Sb2Zn3 [Pn-3m], at p = 1.5 GPa
functional: SevenNet-0 (machine-learned potential)
volume: 25.2 Å³ per atom

O9ReW2 [Cmmm], uniaxial [100] strain of +1.5%, laterally clamped
functional: GGA-PBE
energy relative to the unstrained cell: 3.460 meV/atom
uniaxial stress, positive in tension: 5.696 GPa

CoFeNi2 [F-43m]
functional: rSCAN
density of states within about 0.2 eV of the Fermi level: 0.968 states/eV per atom
mean Fermi velocity: 2.790 10⁵ m/s
spin polarisation near the Fermi level: -73.06 %
largest spin moment on one atom: 2.931 μB

Ni2Si [Pnma], +1% uniaxial strain along [100]
functional: GGA-PBEsol
longest distance from Ni to its first shell of neighbours: 2.697 Å
mean transverse strain: -0.306 %

Fe2TeO6 [P42/mnm], spins ferromagnetic
functional: HSE
magnetic moment: 0.22 μB per atom

defect chalcopyrite HgIn2Se4
functional: GGA-PBE
hole mass (harmonic mean over directions): 0.212 m_e

Ta2TiW [C2/m], C2/m-type order, 67% pairs of dissimilar atoms
functional: PW91
density of states within about 0.4 eV of the Fermi level: 1.257 states/eV per atom

MgP2W2O10 [P1]
functional: PET-OMat-S (machine-learned potential)
remark: without LO-TO splitting
highest zone-center phonon: 1082 cm⁻¹

B3GaN2P2 [Cm]
functional: r2SCAN+D3(BJ)
density: 3.275 g/cm³
mean distance to the nearest neighbour: 1.630 Å
lattice constant a: 15.89 Å
lattice constant b: 2.511 Å
lattice constant c: 5.143 Å
β of the conventional cell: 108.2 °

ScMn6Sn3Si3 [P-6m2]
functional: PET-OMat-S (machine-learned potential)
volume: 15.2 Å³ per atom

SSn2Te [P4/mmm], at p = 0.5 GPa
functional: GGA-PBE
remark: without LO-TO splitting
highest zone-center phonon: 100 cm⁻¹

NbP5Ta4 [P-6m2]
functional: HSE
calculated band gap: 0.00 eV

Cr5Te8 [P-3m1], at p = 2 GPa
functional: HSE
magnetic moment: 1.13 μB per atom
observed: CrTe1.6 (alloy, C2/m) at ambient pressure: saturation moment per atom = 0.9231 μB (saturation magnetization)

CCdSSi [P3m1]
functional: PW91
electron effective mass: 0.31 electron masses

As2ScY [P4/mmm]
functional: GGA-PBEsol
lowest optical phonon at the zone centre (negative if imaginary): 97.30 cm⁻¹

O8Ti3Zr [Cmmm]
functional: r²SCAN
calculated band gap: 1.65 eV